DFT results

At the r2SCAN meta-GGA level, Tb2Ta3Si4 (space group P21/c) (remark: metallic, and in good metals electrons carry most of the heat) shows a mean sound velocity (Debye average) of 3.60 km/s, a longitudinal sound velocity along the fastest direction of 5.66 km/s, a speed of the slowest acoustic mode in its slowest direction of 3.03 km/s, a longitudinal acoustic impedance of the polycrystalline aggregate of 55.0 MRayl and an amorphous limit of the lattice thermal conductivity at 300 K from the Cahill model of 0.88 W/m-K.
According to r2SCAN+rVV10, the (10-10) surface plane of hcp zinc has a work function of 4.32 eV. Experimentally, Zn (P63/mmc) has a work function of 4.33 eV (polycrystal or average over low-index faces).
At the r2SCAN+U level, Ca3Fe4V6O24 (space group P-1) shows a modulus of rigidity (G) of 37 GPa and a Young's modulus of 98 GPa.
At the r2SCAN meta-GGA level, ZrCuGa2 (space group P4/mmm) shows a mass density of 7.64 g/cm3, a ΔE vs. competing phases of 24 meV per atom, a cohesive energy (E_coh) of 4.28 eV per atom and a N(EF) of 0.32 per eV per atom.
According to r2SCAN meta-GGA, Co7PdSi16 (space group Fm-3m) has a modulus of rigidity (G) of 73 GPa and a Young's modulus of 194 GPa.
According to DD-RSH-CAM, as a correction to r2SCAN, the (110) surface of InGa3N4 (space group P-43m) (remark: from the mean of two faces 0.6 eV apart) has an E_vac − E_CBM (DD-RSH-CAM) of 4.00 eV and a DD-RSH-CAM ionization energy (IE) of the lowest-energy facet of 6.41 eV.
According to r2SCAN meta-GGA, NaMn(SeO4)2 (space group C2/m) has an average volume per atom of 13.1 Å3/atom.
According to r2SCAN+rVV10, TaGeAs (space group P4/nmm) has a modulus of rigidity (G) of 108 GPa and a Young's modulus of 266 GPa.
At the r2SCAN meta-GGA level, the (110) surface plane of antiperovskite Ca3BiN shows an ionisation energy of 2.00 eV.
At the r2SCAN meta-GGA level, Pt7Ga (space group Fm-3m) shows a minimum anti-site pair energy of 0.25 eV.
According to r2SCAN+U, NiSn(BO3)2 (space group R-3) has a mass density of 5.17 g/cm3 and a ΔE vs. competing phases of -30 meV per atom.
At the r2SCAN+rVV10, from the elastic constants level, MgIn2S4 (magnesium indium sulfide) (space group C2/m) shows a polycrystalline longitudinal sound velocity of 4.96 km/s, a S-wave velocity VS of the polycrystalline aggregate of 2.90 km/s and an elastic Debye temperature of 344 K.
According to r2SCAN meta-GGA, the (10-12) surface of LiTi2Ir3 (space group P-3m1) has a work function of 3.61 eV.
According to r2SCAN meta-GGA, ZrVSi (space group P4/nmm) (remark: the magnetic order is undecided) has a largest atomic magnetic moment of 0.33 μB, a saturation magnetic polarisation Js of 0.00 T, a magnitude of the spin polarisation P at the Fermi energy of 0.00 % and an energy change from FM to the most stable non-FM ordering of 0.0 meV per magnetic atom.
At the GLLB-SC level, AgMg2AlTe4 (space group I-42m) shows a theoretical GLLB-SC band gap of 3.28 eV.
At the the RPA on formation and cohesion (on r2SCAN's orbitals) level, La3BiS6 (space group P21/m) shows an ACFDT-RPA formation energy of -1.91 eV per atom.
At the r2SCAN+rVV10 level, Hf3Ti7Ga3Sb3 (space group P-62m) shows a K0 of 129 GPa.
At the HSE06 hybrid DFT level, Cd2ZnO3 (space group Imm2) shows a theoretical minimum direct band gap of 1.27 eV, a mass density of 6.37 g/cm3 and a ΔE vs. competing phases of 40 meV per atom.
At the r2SCAN meta-GGA level, the (120) surface plane of MgZn4Te5 (space group I-4) shows an ionisation energy of 5.55 eV.
According to r2SCAN meta-GGA, an isolated Zn impurity in Ir3Si2 (space group P-3m1) has a zinc heat of solution of 0.10 eV, an enthalpy of dissolution per Zn atom at saturation of 0.63 eV and a volume change per Zn solute atom of 1.8 Å3.
At the r2SCAN meta-GGA level, Mg7NiIn8F40 (space group P-1) (remark: the magnetic order is undecided) shows a total magnetic moment per atom of 0.04 Bohr magnetons per atom.
At the r2SCAN+rVV10 level, TlDyS2 (space group R-3m) shows a formation energy per atom of -1.74 eV per atom.
According to HSE06 hybrid DFT, Mg2Si2Sb3P (space group C2) has a formation energy per atom of -0.19 eV per atom.
At the r2SCAN meta-GGA level, K2O2 (space group Cmce) shows a total magnetic moment per atom of 0.00 Bohr magnetons per atom.
According to the RPA on formation and cohesion (on r2SCAN's orbitals), Ni2Ga (space group P63/mmc) has an ACFDT-RPA formation energy of -0.32 eV per atom and an E_coh (RPA) of 4.06 eV per atom.
According to r2SCAN meta-GGA, InHf4N3 (space group P63/mmc) has a γ (most stable face and termination, N-rich limit) of 1.11 J m-2 and a work function of the most stable termination of the lowest-energy surface in the N-rich limit of 4.01 eV.
According to r2SCAN meta-GGA, CaYMg6 (space group P4/mmm) has a mass density of 2.28 g/cm3, a ΔE vs. competing phases of 21 meV per atom, a cohesive energy (E_coh) of 2.14 eV per atom and a N(EF) of 0.39 per eV per atom.
According to HSE06 with spin-orbit coupling where it matters, over all directions, Ca2Ta2O7 (space group Fd-3m) has an effective mass of electrons of 0.91 m₀.
At the r2SCAN meta-GGA level, the (0001) surface plane of hexagonal close-packed titanium shows a work function of 4.52 eV. Measurements on it find a work function of 4.45 eV ((0001) face).
According to r2SCAN meta-GGA, Mg2HfTi2N5 (space group Immm) has a formation energy per atom of -1.63 eV per atom.
According to r2SCAN meta-GGA, the (130) surface plane of Y3Ni2Al9 (space group Immm) (without spin polarization) (remark: perhaps lowered by a distortion) has a γ_surf of 1.40 J m-2.
At the r2SCAN+rVV10 level, CoMoC2O4N2H8 (space group P21/c) shows a K0 of 24 GPa.